Calculated properties

DFT (LDA) run on GaAl3Sb2As2 (Pmm2) finished: formation energy = -0.3 eV per atom
rVV10 run on Se (C2/m), under 1 GPa finished: atomic volume = 28 Å^3/atom; vs measured: Se (P21/c) at ambient pressure: volume 29.81 Å³/atom (299 K, diffraction)
DFT-PBEsol run on KTaF6 (Fm-3m) finished: formation energy = -3.3 eV per atom
DFT (LDA) run on Sr4CdHgAs4 (Cm), under biaxial strain of +1% in the (001) plane finished: strain energy per atom = 1.662 meV per atom, mean in-plane stress σ_∥ (positive = tensile) = 0.957 GPa
DFT-PBEsol run on BaScLiSSe2 (Cmcm), -1% biaxial strain in the (100) plane finished: static dielectric constant = 17
DFT-PBEsol run on ZrGa2In (P4/mmm) finished: density ρ = 7.764 g cm⁻³, average nearest-neighbor distance ⟨d_NN⟩ = 2.938 angstrom, lattice parameter along the a axis = 4.290 angstrom, c = 4.016 angstrom, mean distance d_avg of the 12 nearest atoms from the In site = 2.970 angstrom
rVV10 run on GaAlS2 (P-6m2) finished: lowest Γ-point phonon frequency excluding acoustic modes (imaginary reported as negative) = 27.33 cm^-1
DFT-r2SCAN run on Zn2C (P-3m1) finished: formation energy = 0.9 eV per atom
DFT-HSE06 run on Cs2NaAsBr5Cl (I4mm) finished: atomic volume = 34 Å^3/atom
DFT-r2SCAN run on C (Fd-3m) (remark: without LO-TO splitting) finished: top zone-centre optical mode = 1323 cm^-1; vs measured: highest zone-centre phonon 1332 cm⁻¹ (diamond, single crystal, T2g, Raman)
DFT-PBEsol run on In3GaAlSb5 (R3m), +1.5% shear strain between [0001] and [1-100] (remark: without LO-TO splitting) finished: top zone-centre optical mode = 309 cm^-1
PET-OMat-S (machine-learned potential) run on AlHfBi (P4/nmm) finished: bulk modulus = 68 GPa
DFT-HSE06 run on BaSrAuGa (R3m) finished: DOS near E_F (about ±0.2 eV) = 0.637 states/eV per atom, Fermi-surface average of v_F = 3.211 10⁵ m/s
DFT-HSE06 run on ZnGaAsS (R3m), under biaxial strain of +1.5% in the (0001) plane finished: calculated band gap = 1.9 eV
revM06 run on Al4P2AsSb (R3m) finished: calculated direct band gap = 2.757 eV
DFT-r2SCAN run on MgRuO4 (Pnc2), +1.6% biaxial strain in the (001) plane finished: lattice parameter along the a axis = 5.110 angstrom, unit-cell parameter b = 4.567 angstrom, c = 5.476 angstrom, density ρ = 4.921 g cm⁻³, average nearest-neighbor distance ⟨d_NN⟩ = 1.890 angstrom, shortest Mg–neighbor distance in the first coordination shell = 2.025 angstrom
DFT-HSE06 run on Rb2TlInO4 (P2/m), +2% biaxial strain in the (010) plane finished: calculated band gap = 2.4 eV
DFT-PBEsol run on Ge2ClF5 (I4mm) finished: effective mass of electrons = 0.51 m_e
PBEsol+SOC run on Sr2AgAuCo2Si4 (C222) finished: DOS near E_F (about ±0.2 eV) = 0.663 states/eV per atom, largest local magnetic moment (spin contribution) = 1.079 μ_B, magnitude of the largest atomic orbital magnetic moment = 0.069 μ_B
DFT-r2SCAN run on Sb4Se4Br3Cl (P3m1) finished: m_h* (harmonic average over directions) = 0.897 m_e
PET-MAD-S 1.6 (machine-learned potential) run on Ta2W3Ru2 (R-3m) finished: formation energy = -0.1 eV per atom
AM05 run on Rb2TiBr4I2 (C2/m) finished: atomic volume = 38 Å^3/atom
DFT-HSE06 run on NbTi5C6 (P-3m1) finished: DOS near E_F (about ±0.4 eV) = 0.161 states/eV per atom
MS-PBEl run on Y2Ir2In (Immm) finished: calculated band gap = 0.0 eV